DFT results

Compound	Space group	Case	Method	Remark	Total magnetic moment per atom [μB per atom]	experiment
copper (Cu)	-	slab cut parallel to the (0001) plane, roughly 14 Å in thickness, outermost Cu sites occupied by Co	PBE	-	0.48	-
marcasite chromium diantimonide(010) slab	-	d_slab = 3.4 Å	r2SCAN	not the ground state	1.51	-
NiCoSi₂(110) slab	Pmm2	d_slab = 8.6 Å	r2SCAN	-	0.12	-
HfVO4	P-421m	-	WC	-	0.17	-
In₃AlCo₂Mn₂	Fmmm	-	PBEsol	-	0.92	-
TiCrI6	R3	sheet, 1 layer	r2SCAN+rVV10	-	0.50	-
Ag₃Ni₂	-	slab cut parallel to the (100) plane, roughly 8 Å in thickness, outermost Ag sites occupied by Au	PBEsol	-	0.11	-
tetrataenite (NiFe)	-	(110)-oriented surface, d_slab = 8.7 Å	PBEsol	-	1.70	-
β-FeB	Pnma	(010) surface, 5.9 Å film	r2SCAN	-	1.02	-
TaRuPb₂O₆	P4/mmm	-	AM05	-	0.09	-
NbRuO₄	Cmmm	-	r2SCAN	-	0.18	-
Co2PdPt3Ni2	Amm2	-	PBEsol	-	0.82	-
MnFe2	Fmmm	(001) surface, 11.9 Å film	PBEsol	-	1.73	-
VTiO₄(100) slab	I4̄m2	d_slab = 7.5 Å	r2SCAN	-	0.17	-
Ni₂Fe₃	Fmmm	-	PBE	-	1.74	Fe0.6Ni0.4 (alloy, Fm-3m): saturation moment per atom = 1.8 μB (experimental value quoted from Swartzendruber et al.)
FeCrAs	P4/nmm	-	PBEsol	doubtful	0.32	-